[AM05] CrCuO2 in P63/mmc, moments alternating up-down-up-down: largest spin moment on one atom = 2.791 μB, energy relative to the parallel start = -2.983 meV per Cr atom; vs observed: CrCuO2 (R-3m): ordered moment 2.8 μB (for Cr, give or take 0.2, the largest moment of an elliptical helix, at 5 K, by neutron diffraction, on a single crystal)
[LDA] Pt2RhFe5 in I4/mmm: calculated band gap = 0.00 eV
[r2SCAN] Al6NiCo5 in Cmmm: density = 6.296 g/cm³, mean distance to the nearest neighbour = 2.443 Å, lattice constant a = 4.005 Å, lattice constant b = 12.01 Å, lattice constant c = 5.649 Å, mean distance from the Co site to its 8 nearest neighbours = 2.449 Å
[r²SCAN+D3(BJ)] C8H24Cl2AuN4O8 in P-1: density = 2.255 g/cm³, mean distance to the nearest neighbour = 1.195 Å, lattice constant a = 7.734 Å, lattice constant b = 7.983 Å, lattice constant c = 8.333 Å, mean distance from the Au site to its 4 nearest neighbours = 2.226 Å
[LDA] ZnLi3Sc4 in P4/mmm: density of states within about 0.2 eV of the Fermi level = 1.375 states/eV per atom
[PBEsol] FeLa2MgO6 in C2/m, at 6 GPa: lattice constant a = 9.274 Å, lattice constant b = 5.337 Å, lattice constant c = 5.428 Å, density = 6.893 g/cm³, mean distance to the nearest neighbour = 1.974 Å
[HSE06] BaMn2PBi in I4mm (remark: not the ground state): density of states within about 0.2 eV of the Fermi level = 0.308 states/eV per atom, spin polarisation near the Fermi level = 5.61 %, largest spin moment on one atom = 3.887 μB
[WC] Zr3TiSe8 in P-43m (remark: doubtful: it includes the strain energy of another functional's geometry): formation energy = -1.05 eV/atom
[HSE06] ZnRu3Ta8 in P4/mmm: density of states within about 0.4 eV of the Fermi level = 0.573 states/eV per atom, shear modulus (Hill average) = 79.06 GPa, Young's modulus (Hill average) = 213.4 GPa, elastic constant C11 = 311.9 GPa, elastic constant C12 = 259.1 GPa, elastic constant C13 = 166.9 GPa
[HSEsol] CoRu7Mo2 in P3m1: net magnetic moment = 0.19 μB/atom
[HSE06] Al5Te6 in C2/m: calculated band gap = 0.00 eV
[r²SCAN+D3(BJ)] W3TaSSe7 in Cm: formation energy = -0.72 eV/atom
[r2SCAN] CuNi6Mn in P4/mmm: elastic constant C13 = 158.5 GPa, elastic constant C33 = 272.8 GPa, elastic constant C44 = 134.1 GPa, largest spin moment on one atom = 3.610 μB, Poisson's ratio (Hill average) = 0.295, longitudinal speed of sound in a polycrystal = 5.983 km/s
[HSE06] As4N6O in Pnnm: calculated band gap = 3.99 eV
[PBEsol] AlIrZrMg in F-43m: mean electron effective mass = 1.21 m_e
[LDA (VWN)] cubic perovskite GaLaO3: calculated smallest direct gap = 3.581 eV; vs observed: GaLaO3 (Pnma): band gap 4.4 eV
[r2SCAN] W2Si3C5 in Imm2: density of states within about 0.2 eV of the Fermi level = 0.366 states/eV per atom
[r2SCAN] PtSn2HfS8 in P3m1: calculated smallest direct gap = 1.801 eV
[SevenNet-l3i5 (machine-learned potential)] Bi3SbO2S4 in Cm, at 3 GPa: volume = 21.2 Å³/atom
[LDA] Pt2VSSe5 in P3m1, FM: net magnetic moment = 0.14 μB/atom
[HSEsol+SOC] BiNiNb2 in P21/m, under biaxial strain of +1% in the (010) plane: volume = 17.6 Å³/atom
[PBEsol] chalcopyrite InCuS2 in I-42d, +3% uniaxial deformation along [100], cell otherwise fixed: energy relative to the unstrained cell = 5.078 meV/atom, uniaxial stress, positive in tension = 2.757 GPa
[r2SCAN] Ca2CuWO6 in C2/m (remark: doubtful): mean electron effective mass = 0.83 m_e
[MACE-MPA-0 (machine-learned potential)] A15 PtV3 in Pm-3n, -3% uniaxial deformation along [111], cell otherwise fixed: energy relative to the unstrained cell = 12.68 meV/atom, uniaxial stress, positive in tension = -10.06 GPa
[PET-OMat-S (machine-learned potential)] Zn3Pt2Nd in P6/mmm: volume = 18.2 Å³/atom
[rev-vdW-DF2] PbBaBr in R-3m, constrained to the BaPbI lattice: calculated band gap = 0.00 eV
[PBEsol] CdFeMn in Pnma: volume = 14.4 Å³/atom
[PBEsol] CoAlRu in Pmm2 (remark: not the ground state): volume = 12.1 Å³/atom
[MACE-MPA-0 (machine-learned potential)] FeZrSi in P4/nmm (remark: doubtful: it relaxed to a cell whose proportions differ from the given one's by over 8%): volume = 15.1 Å³/atom
[MACE-MPA-0 (machine-learned potential)] Cu2Pd8Fe in C2/m, under biaxial strain of -2% in the (001) plane: energy relative to the unstrained cell = 9.155 meV/atom, mean in-plane stress, positive in tension = -5.114 GPa
[PBEsol] MnCo2Ga3 in P4/mmm: bulk modulus = 176 GPa
[MN15] AlLaS3 in R-3c, uniaxial strain ∥ [1-100]: -3% (remark: doubtful: the cells may differ in a second way, such as a distortion that only some of them made, so their differences needn't come from the stated change): calculated band gap = 4.08 eV